Computed values

Co₉RhIr₂ (P6̄2m, no. 189) by PET-OMat-S (machine-learned potential) => atomic volume 12.0 Å^3/atom
B1 AlN by PBE+D3 => atomic volume 8.3 Å^3/atom; vs measured: AlN (P63mc): volume 10.43 Å³/atom (diffraction)
GaBAs2 (Pmn21) by PET-MAD-S 1.6 (machine-learned potential) => atomic volume 17.7 Å^3/atom
InSc₃Si₄O₁₄ (C2, no. 5) by PBEsol => atomic volume 11.6 Å^3/atom
ZrTiO4 (I-4m2) by PBEsol => atomic volume 12.7 Å^3/atom
TiLi₂O₃ (Immm, no. 71) by rigid-ion Morse (force field) => atomic volume 8.8 Å^3/atom; vs measured: TiLi2O3 (C2/c): volume 8.86 Å³/atom (diffraction)
fcc Ir (Fm-3m) by PBE => atomic volume 14.5 Å^3/atom; vs measured: volume 14.15 Å³/atom (diffraction)
AlInAsSb (P3m1, no. 156) by PET-OMat-S (machine-learned potential) => atomic volume 29.7 Å^3/atom
SnSSe (C2/m, no. 12) by PET-MAD-S 1.6+D3(BJ) (machine-learned potential) => atomic volume 24.5 Å^3/atom
rock-salt RbH (Fm-3m) by MACE-MPA-0+D3(BJ) (machine-learned potential) => atomic volume 25.9 Å^3/atom; vs measured: volume 27.35 Å³/atom (298 K, diffraction)
TiVGe₂ (Immm, no. 71) by PBE => atomic volume 15.4 Å^3/atom
BiRb₂AsO₆ (Fm3̄m, no. 225) by PBEsol => atomic volume 13.6 Å^3/atom
Rb2Se3 (Cmc21) by PBEsol => atomic volume 32.0 Å^3/atom; vs measured: volume 34.02 Å³/atom (diffraction)
cubic GaN by SevenNet-0 (machine-learned potential) => atomic volume 11.7 Å^3/atom; vs measured: GaN (P63mc): volume 11.52 Å³/atom (diffraction)
α-Sr2CrO4 (I4/mmm) by PBEsol => atomic volume 12.6 Å^3/atom; vs measured: Sr2CrO4 (Pna21): volume 14.80 Å³/atom (diffraction)
Ag2S (Pn-3m) by r²SCAN+D3(BJ)-ATM => atomic volume 25.8 Å^3/atom; vs measured: Ag2S (P21/c): volume 18.93 Å³/atom (diffraction)
Cd₃ZnLaNaP₄ (Pm, no. 6) by PET-MAD-S 1.6 (machine-learned potential) => atomic volume 22.3 Å^3/atom
Si₄GeC₃ (P3m1, no. 156) by LDA => atomic volume 12.7 Å^3/atom
ZnHgTe₂ (R3m, no. 160) by Stillinger-Weber (force field) => atomic volume 30.9 Å^3/atom
Al₃GaSc₂N₆ (C2/m, no. 12) by MACE-MPA-0 (machine-learned potential) => atomic volume 9.9 Å^3/atom
GaAl₂PSb₂ (I4̄m2, no. 119) by PBEsol => atomic volume 25.8 Å^3/atom
VTiSi₄ (Amm2, no. 38) by PET-OMat-S (machine-learned potential) => atomic volume 13.7 Å^3/atom
In₂S₃ (R3̄c, no. 167) by PBEsol => atomic volume 21.9 Å^3/atom; vs measured: volume 21.83 Å³/atom (diffraction)
3C-SiC (F-43m) by PBE+D3(BJ) => atomic volume 10.3 Å^3/atom; vs measured: volume 10.35 Å³/atom (diffraction)
post-perovskite MgNaF₃ by PET-MAD-S 1.6 (machine-learned potential) => atomic volume 10.9 Å^3/atom; vs measured: MgNaF3 (Pnma): volume 11.18 Å³/atom (293 K, diffraction)
InAl₃Mg₄ (R3̄m, no. 166) by LDA => atomic volume 19.6 Å^3/atom
Zn₄HgSe₃Te₂ (R3m, no. 160) by PBEsol => atomic volume 25.7 Å^3/atom
NbSe₂ (P6₃/mmc, no. 194) by r²SCAN+rVV10 => atomic volume 22.1 Å^3/atom; vs measured: volume 21.44 Å³/atom (diffraction)
Sn₂AuPd (P3̄m1, no. 164) by PBE => atomic volume 22.0 Å^3/atom
Cd₄Se₂STe (Pm, no. 6) by r2SCAN => atomic volume 29.5 Å^3/atom
Nb₃Ta₅C₂N₂ (Pm, no. 6) by r2SCAN => atomic volume 13.7 Å^3/atom
ZnMgO₂ (R3m, no. 160) by r²SCAN+rVV10 => atomic volume 11.7 Å^3/atom